DFT results

## rhombohedral Mg1 N2 V1 (R-3m, No. 166)
BLYP results
electronic DOS in a window of about ±0.2 eV centered on the Fermi energy: 0.672 states/eV per atom
average band velocity magnitude at EF: 2.559 10⁵ m/s

## hcp Ag, -2% biaxial strain in the (11-20) plane
r²SCAN results
electronic DOS in a window of about ±0.2 eV centered on the Fermi energy: 0.264 states/eV per atom
average band velocity magnitude at EF: 14.25 10⁵ m/s
strain energy: 4.705 meV atom⁻¹
mean in-plane stress σ∥ (positive = tensile): -2.270 GPa

## cubic Co1 Fe1 Ge1 V1 (F-43m, No. 216)
PBEsol results
electronic DOS in a window of about ±0.2 eV centered on the Fermi energy: 0.533 states/eV per atom
average band velocity magnitude at EF: 1.900 10⁵ m/s
spin polarization near the Fermi level: 83.37 %
largest local spin magnetic moment μ_spin: 1.061 μ_B

## rhombohedral C1 Si1 Ta2 (R-3m, No. 166)
HSE06 results
electronic DOS in a window of about ±0.2 eV centered on the Fermi energy: 0.531 states/eV per atom
average band velocity magnitude at EF: 6.229 10⁵ m/s

## tetragonal H4 Mg2 Pd1 (I4/mmm, No. 139)
LDA results
electronic DOS in a window of about ±0.2 eV centered on the Fermi energy: 0.129 states/eV per atom

## InScCu4 (F-43m)
r²SCAN results
electronic DOS in a window of about ±0.2 eV centered on the Fermi energy: 0.098 states/eV per atom

## monoclinic Ru1 Ta5 (C2/m, No. 12), -3% uniaxial strain along [010]
r²SCAN results
electronic DOS in a window of about ±0.2 eV centered on the Fermi energy: 0.696 states/eV per atom
strain energy: 10.77 meV atom⁻¹
uniaxial stress (+ tensile, − compressive): -6.687 GPa

## orthorhombic C1 Mo3 (Immm, No. 71)
HSE06 results
electronic DOS in a window of about ±0.2 eV centered on the Fermi energy: 0.550 states/eV per atom
average band velocity magnitude at EF: 5.336 10⁵ m/s

## Ti2Ru2C3 (C2/m)
OFR2 results
electronic DOS in a window of about ±0.2 eV centered on the Fermi energy: 0.621 states/eV per atom

## AgAl7 (Pmmm)
r²SCAN results
electronic DOS in a window of about ±0.2 eV centered on the Fermi energy: 0.381 states/eV per atom

## trigonal N4 Nb2 Ru1 Ta1 (P3m1, No. 156)
r²SCAN results
electronic DOS in a window of about ±0.2 eV centered on the Fermi energy: 0.478 states/eV per atom

## fcc Ir (Fm-3m)
rMS-RPBEl results
electronic DOS in a window of about ±0.2 eV centered on the Fermi energy: 0.868 states/eV per atom
average band velocity magnitude at EF: 8.171 10⁵ m/s
isotropically averaged Drude plasma energy: 10.77 eV
direction-averaged resistivity scaling figure of merit (ρ0λ): 3.714 10⁻¹⁶ Ω m²
observed: Ir (Fm-3m): product of resistivity and mean free path = 3.8 10⁻¹⁶ Ω m² (film, 295 K, by Fuchs' model, Fuchs-Sondheimer fit of resistivity against thickness)

## monoclinic Al2 Cu1 Pd1 Ti2 (C2/m, No. 12), on the lattice of Zr2CuPdAl2
HSE06 results
electronic DOS in a window of about ±0.2 eV centered on the Fermi energy: 0.439 states/eV per atom
spin polarization near the Fermi level: 0.39 %
largest local spin magnetic moment μ_spin: 1.397 μ_B

## tetragonal Ga1 Mg2 Sr1 Zn1 (I4mm, No. 107)
PBEsol results
electronic DOS in a window of about ±0.2 eV centered on the Fermi energy: 0.650 states/eV per atom
stiffness matrix element C11: 35.65 GPa
stiffness matrix element C12: 50.37 GPa
stiffness matrix element C13: 37.56 GPa
stiffness matrix element C33: 55.52 GPa
stiffness matrix element C44: 28.71 GPa

## AuZnIn (F-43m)
HSE06 results
electronic DOS in a window of about ±0.2 eV centered on the Fermi energy: 0.298 states/eV per atom
average band velocity magnitude at EF: 14.34 10⁵ m/s
Hill-averaged shear modulus GH: 14.71 GPa
Hill Young's modulus EH: 41.56 GPa
stiffness matrix element C11: 94.21 GPa
stiffness matrix element C12: 71.36 GPa

## tetragonal Au3 Li1 Y4 (P4/mmm, No. 123), +2.4% biaxial strain in the (001) plane
vdW-DF-C09 results
electronic DOS in a window of about ±0.2 eV centered on the Fermi energy: 0.736 states/eV per atom
strain energy: 10.28 meV atom⁻¹
mean in-plane stress σ∥ (positive = tensile): 2.884 GPa